Computed values

At the DFT (PBE) level, the (11-20) face of Cs2O in No. 166 (10.7-Å-thick slab) shows an ionisation energy of 2.11 eV.
According to DFT (PBEsol), Cu2TlTe2 in No. 139 has a lattice parameter along the a axis of 3.912 angstrom and a c of 15.31 angstrom. Measurements on Cu2TlTe2 (I4/mmm) find c = 15.21 Å (single crystal, single-crystal X-ray diffraction).
According to DFT (PBEsol), a sheet of B2CTe (remark: doubtful: the k-mesh, or the interpolation on it, may be too coarse) has a lattice parameter along the a axis of 3.028 angstrom.
At the PW91 level, the (110) surface of CoCuAl2 in P4/mmm (4.0 Å film) shows an E_vac − EF of 4.53 eV.
According to DFT (PBEsol), gallium on the nickel site (GaNi) in PtNiAl2 in No. 31 (12.5% Ga-doped) has a density of states within about 0.4 eV of the Fermi energy of 0.365 states/eV per atom.
At the DFT (PBE) level, rutile-type WO2 shows a mean atomic volume of 11.2 A^3/atom. In experiments on WO2 (P21/c), the volume is 11.09 Å³/atom (diffraction).
According to DFT (PBEsol), the (11-20) face of SnGe2 in No. 156 (hydrogen-terminated film, 4.2 Å thick) has an ionisation energy of 4.89 eV.
According to HSE06@PBE, InGa2Al3N6 in Cm has a calculated width of the largest electronic gap close to EF of 3.183 eV and a calculated HOMO-LUMO gap of 3.183 eV.